Computed values

## Bi₂O₂S [Pnnm, orthorhombic], P = 3 GPa
RS-DDH results
remark: doubtful: the cell's symmetry or starting geometry may have kept it from a lower structure
theoretical band gap: 1.3 eV

## ordered Hf₀.₅Zr₀.₅NiSi₂ [P4mm, tetragonal]
HSE06 hybrid DFT results
theoretical band gap: 0.0 eV

## PdPtSe₂O₆ [P-1, triclinic], uniaxial strain ε = -1% along [001]
B1WC results
theoretical band gap: 2.4 eV

## Mn3NiAl4 [Fmmm]
r2SCAN meta-GGA results
theoretical band gap: 0.0 eV

## Hf₅Ir [C2/m, monoclinic]
rev-vdW-DF2 results
theoretical band gap: 0.0 eV

## CO2 [Pa-3], at 4 GPa
r2SCAN+D3(BJ) results
theoretical band gap: 7.9 eV

## B1 NaF, -1.6% isotropic strain within the (001) plane
PBEsol+D3(BJ) results
theoretical band gap: 6.6 eV
experiment: unstrained NaF (Fm-3m): band gap = 11.5 eV (approximate value)

## TaCo [Pm-3m, cubic], -1% isotropic strain within the (001) plane
HSE06 hybrid DFT results
remark: not the ground state
theoretical band gap: 0.0 eV

## K₂BaIrO₄ [I-4m2, tetragonal]
optPBE-vdW results
theoretical band gap: 0.4 eV

## Ti₃RuZn₂ [I4/mmm, tetragonal], 67% unlike-species pairs, I4/mmm ordering
HSE06 hybrid DFT results
theoretical band gap: 0.0 eV

## Na2SrBe2F8 [R-3m], +1.2% shear strain between [11-20] and [1-100]
HSE06 hybrid DFT results
theoretical band gap: 9.4 eV

## Mo₄Cu₃ [Fmmm, orthorhombic], uniaxial strain ε = +2.4% along [001]
HSE06 hybrid DFT results
theoretical band gap: 0.0 eV

## Al₅GaP₅As [Pmm2, orthorhombic], [001]–[010] shear strain: +2.25%
HSE12s results
theoretical band gap: 2.0 eV

## Li₃VO₄ [I4/mmm, tetragonal], fixed Li₃NbO₄ cell
GW (G0W0 from r2SCAN) results
theoretical band gap: 1.4 eV
experiment: unstrained Li3VO4 (Pmn21): optical gap = 3.87 eV (single crystal, UV-visible transmission edge)

## ordered Zr₀.₅Ti₂.₅GaO [Amm2, orthorhombic]
HSE12s results
theoretical band gap: 0.0 eV

## TiAu₂ [P6/mmm, hexagonal]
PBEsol+DMFT results
theoretical band gap: 0.0 eV

## ordered Cd₀.₅Hg₀.₂₅Zn₀.₂₅S [Pm, monoclinic], +3% (001) biaxial strain, out-of-plane dimension fixed
GLLB-SC results
theoretical band gap: 1.6 eV

## Na₂LiSbS₄ [C2, monoclinic]
DFT (PBEsol) results
remark: doubtful: the cells may differ in a second way, such as a distortion that only some of them made, so their differences needn't come from the stated change
theoretical band gap: 1.2 eV

## Sr₂CuO₂Cl₂ [I4/mmm, tetragonal], uniaxial strain ε = +2% along [110]
PBEsol+DMFT results
theoretical band gap: 1.4 eV
experiment: unstrained Sr2CuO2Cl2 (I4/mmm): optical gap = 2.0 eV (roughly, at the peak of the charge-transfer exciton, at an unstated temperature, from the optical absorption spectrum)

## ordered Zr₀.₅Ti₀.₅NiGe [Pmn2₁, orthorhombic]
r2SCAN meta-GGA results
theoretical band gap: 0.0 eV

## D019 Fe3Ge [P63/mmc], spins up-down-up-down
DFT (PBEsol) results
theoretical band gap: 0.0 eV

## TaMoFe₄ [P-3m1, trigonal]
GAM results
theoretical band gap: 0.0 eV

## AgGaTe2 [P-4m2]
r2SCAN meta-GGA results
remark: doubtful: the gap is so narrow that the bands may be crossed or inverted
theoretical band gap: 0.0 eV
experiment: AgGaTe2 (chalcopyrite, I-42d): band gap = 1.31 eV (300 K, direct)

## ZrMnPt₂ [P4/mmm, tetragonal], fixed ZrMnRh₂ cell
r2SCAN meta-GGA results
theoretical band gap: 0.0 eV